RbSnICl2 (space group No. 62); r²SCAN+rVV10; volume 36.0 A^3/atom
Lu2Co9Pt7 (space group No. 123); GGA-PBEsol (remark: the magnetic order is undecided); largest local moment 1.89 μ_B; saturation magnetization 0.78 T; magnitude of the spin polarization at the Fermi level 51 %; FM stabilisation energy against the most favourable competing order 0.0 meV per magnetic atom
Li2PtAs2 (space group No. 164); r²SCAN; E_form -0.52 eV per atom
K2CoF6 (space group No. 225); r²SCAN+U; F2 release energy 2.02 eV per molecule; first-stage gravimetric F2 release capacity 7.6 %
FeWO4 (space group No. 13); GGA-PBE; net magnetic moment μ 0.67 μB/atom
Ra3PbO (space group No. 221); HSE; calculated band gap E_g 0.00 eV
BiMg2VO6 (space group Cmcm); r²SCAN; volume 13.3 A^3/atom
Li2Sr2AlN3 (space group No. 156); r²SCAN+rVV10; net magnetic moment μ 0.00 μB/atom
SiP2H2 (space group No. 43); r²SCAN; density 1.87 g/cm3; energy relative to competing phases 28 meV per atom; cohesion energy 3.29 eV per atom
CuGaBr4 (space group No. 112); r²SCAN+rVV10; net magnetic moment μ 0.00 μB/atom
VMo2N3 (space group No. 31); GGA-PBE; E_form -0.65 eV per atom
K2TiF6 (space group No. 186); HSE; E_form -3.40 eV per atom
CsCoCl3 (space group No. 221); r²SCAN+U+rVV10; volume 24.5 A^3/atom; vs lab value: CsCoCl3 (P63/mmc): volume = 27.09 Å³/atom (diffraction)
KZn2(BO3)Cl2 (space group No. 155); r²SCAN+rVV10; bulk modulus K 36 GPa
Na3Ni2CoO6 (space group C2/m); r²SCAN (remark: the magnetic order is undecided); largest local moment 0.86 μ_B; saturation magnetization 0.20 T; magnitude of the spin polarization at the Fermi level 100 %; FM stabilisation energy against the most favourable competing order 0.0 meV per magnetic atom
Ti2ClF5 (space group Amm2); r²SCAN+rVV10; largest local moment 0.69 μ_B; saturation magnetization 0.18 T; FM stabilisation energy against the most favourable competing order 4 meV per magnetic atom
BaCrO3 (space group No. 166); r²SCAN; density 6.09 g/cm3; cohesion energy 5.46 eV per atom; N(E_F) 0.42 per eV per atom
GeSi2O6 (space group Fdd2); r²SCAN; volume 15.1 A^3/atom
Eu2Pd4Pt2B (space group No. 44); r²SCAN; density 12.48 g/cm3; energy relative to competing phases -13 meV per atom; cohesion energy 5.01 eV per atom; N(E_F) 0.89 per eV per atom
Ba3Al2GeP3 (space group No. 9); a learned potential, which relaxed it where DFT didn't; volume V from ML-potential-only geometry optimization 27.84 A^3/atom; E_form (relaxed and evaluated with an ML potential) -0.925 eV per atom; energy above the convex hull after relaxation with a machine-learned potential alone 96 meV per atom
V2Os (space group No. 139); r²SCAN+rVV10; density 12.22 g/cm3; energy relative to competing phases 8 meV per atom; cohesion energy 6.57 eV per atom; N(E_F) 0.61 per eV per atom
SrO (space group No. 44); r²SCAN; volume 19.0 A^3/atom; vs lab value: SrO (Fm-3m): volume = 14.99 Å³/atom (diffraction)
KLuTa2O7 (space group No. 119); HSE; volume 13.5 A^3/atom
HfIBr2 (space group No. 6); HSEsol; volume 35.5 A^3/atom